First-principles data

PBEsol gives ZnS (space group R3m, No. 160) (+4.5% biaxial strain in the (0001) plane, other dimensions held) (remark: without LO-TO splitting) a highest zone-center phonon frequency of 311 cm-1. In experiments on unstrained ZnS (F-43m), the highest zone-centre phonon is 276.9 cm⁻¹ (inelastic neutron scattering at room temperature).
PET-OMat-S (machine-learned potential) predicts that NbRuNiAl (space group I$\bar{4}$m2, No. 119) (at 4 GPa) (remark: without LO-TO splitting) has a highest zone-center phonon frequency of 333 cm-1.
PBEsol gives Ag2SiSe3 (space group Cmc21) (remark: without LO-TO splitting) a highest zone-center phonon frequency of 438 cm-1.
PBEsol predicts that MgHgSe$_2$ (space group I$\bar{4}$2d, No. 122) (+2% uniaxial strain along [001]) (remark: without LO-TO splitting) has a highest zone-center phonon frequency of 286 cm-1.
PET-OMat-S (machine-learned potential) predicts that CrB-type ScSi (remark: without LO-TO splitting) has a highest zone-center phonon frequency of 382 cm-1.
r2SCAN predicts that Sc$_3$TaO$_7$ (space group C222$_1$, No. 20) (remark: without LO-TO splitting) has a highest zone-center phonon frequency of 948 cm-1.
HSE06 gives Mg$_2$Hg$_2$ZnS$_5$ (space group R3m, No. 160) (remark: without LO-TO splitting) a highest zone-center phonon frequency of 395 cm-1.
r2SCAN+D3(BJ) gives InBiSe (space group P2$_1$/m, No. 11) (remark: without LO-TO splitting) a highest zone-center phonon frequency of 209 cm-1.
HISS gives Ti3AuN (titanium gold nitride) (space group Pm-3m) (biaxially strained by +3% in the (001) plane, cell otherwise fixed) (remark: doubtful: the cells may be in different spin or electronic states, so their differences needn't come from the stated change; without LO-TO splitting) a highest zone-center phonon frequency of 634 cm-1.
PBEsol predicts that Ba$_2$Zn$_2$SiGa (space group P$\bar{6}$m2, No. 187) (remark: without LO-TO splitting) has a highest zone-center phonon frequency of 254 cm-1.
rVV10 gives MoTaSe$_4$ (space group P$\bar{6}$m2, No. 187) (on the lattice of MoVSe4) (remark: without LO-TO splitting) a highest zone-center phonon frequency of 325 cm-1.
HSE06 predicts that CsIrO2 (space group P-3m1) (remark: without LO-TO splitting) has a highest zone-center phonon frequency of 517 cm-1.